DFT results

Compound; Symmetry; System; Functional; Remark; Electron affinity χ [eV]; expt.
boron nitride; P6̄m2; 2D form, 2 layers thick; hybrid DFT (HSE06); doubtful; 0.97; BN (cubic, F-43m): electron affinity -0.3 eV
Be2BiI; P3m1; (11-20) surface, 8.2 Å film; HSE06+D3(BJ); doubtful: the cells may differ in a second way, such as a distortion that only some of them made, so their differences needn't come from the stated change; 3.51; -
Cd2SSe; R3m; (11-20) surface, 8.4 Å film; DFT (PBEsol); -; 4.34; -
BiSbTe3; R3m; sheet, 2 layers; HSE06@PBE; doubtful; 4.22; -
Mo₃WS₄Te₄; -; 2D form; DFT (PBE); doubtful; 4.78; -
Cu2O; Pn-3m; (111) surface, 9.8 Å film; PBE+D3(BJ); -; 4.26; Cu2O (cuprite, Pn-3m): electron affinity 3.2 eV
Bi₂Sb₂SeTe₅; Cm; 2D form, layer number N = 1; optB86b-vdW; doubtful; 4.52; -
Sn₃S₂Se₄; R3; 2D form, layer number N = 1; PBE+D3(BJ); doubtful; 5.28; -
In₆Te₃Se₂S; -; 2D form; HSE06@PBE; doubtful; 3.97; -
PbI2; Cmce; sheet, 3 layers; HSE06@PBE; -; 3.61; -
ordered ZnS₀.₅Se₀.₅; P3m1; (112̄0) surface plane, d_slab = 5.9 Å; DFT (PBE); -; 3.61; -
ZrSSe; P3m1; 2D form, 2 layers thick; HSE06@PBE; doubtful; 4.82; -
LaY₂LuO₆; P3m1; (112̄0) surface plane, d_slab = 5.5 Å; HSE06@PBE; -; 1.24; -
hexagonal gallium mononitride; -; (101̄0) surface plane, d_slab = 5.6 Å; PBE0@PBE; -; 3.30; electron affinity 4.06 eV ((10-10) face, scanning tunnelling spectroscopy in vacuum)
InGa3Se4; Cm; sheet, 2 layers; HSE06@PBE; doubtful; 4.03; -
SiGeO4; Cmmm; (010) surface, 12.4 Å film; HSE06@PBE; -; 5.28; -
InGaAlP₃; P3m1; (112̄0) surface plane, d_slab = 6.0 Å; DFT (PBE); -; 4.82; -
B1 aluminium nitride; -; (110) surface plane, d_slab = 12.9 Å; DFT (r2SCAN); -; 3.23; AlN (phase not stated): electron affinity 1.9 eV (clean surface, approximate)
MgLiBi; F4̄3m; (110) surface plane, d_slab = 9.2 Å; DFT (r2SCAN); doubtful: the cells may differ in a second way, such as a distortion that only some of them made, so their differences needn't come from the stated change; 3.08; -
layered lithium niobite; -; (112̄0) surface plane, d_slab = 5.7 Å; r2SCAN+D3(BJ)-ATM; -; 2.58; -
NbVO5; Cm; (010) surface, 9.3 Å film; DFT (r2SCAN); -; 5.02; -
In₂Ga₂AlAs₅; R3m; (112̄0) surface plane, d_slab = 8.4 Å; DFT (PBE); -; 3.95; -
ordered W₀.₅Mo₀.₅S₂; Pmmn; 2D form, layer number N = 1; PBE+D3(BJ); -; 3.98; -
Ge₆SiC; P3m1; (112̄0) surface plane, d_slab = 9.5 Å; DFT (PBEsol); -; 4.47; -
antifluorite dipotassium telluride; -; (111) surface plane, d_slab = 14.3 Å; DFT (PBE); -; 1.45; -
ordered Sb₂S₁.₅Te₁.₅; -; 2D form; DFT (PBE); doubtful; 4.19; -
corundum (aluminum(III) oxide); -; (0001) surface plane, d_slab = 10.8 Å; DFT (PBE); -; 1.70; Al2O3 (phase not stated): electron affinity 1.92 eV
Al₃GaTe₂SeS; -; 2D form; HSE06+D3(BJ); -; 3.54; -
alpha-SnO; P4/nmm; sheet, 1 layer; DFT (LDA); -; 2.73; SnO (P4/nmm): electron affinity 3.8 eV (printed film about 4 nm thick, UPS)
CdPb₂Br₆; -; 2D form; DFT (r2SCAN); -; 3.72; -
tetragonal zirconium(IV) oxide; -; (100) surface plane, d_slab = 9.0 Å; DFT (PBEsol); -; 2.12; ZrO2 (phase not stated): electron affinity 2.4 eV
strontium monosulfide; -; (110)-oriented film, approx. thickness 8 Å, Ba instead of the outermost Sr; DFT (PBEsol); -; 1.50; -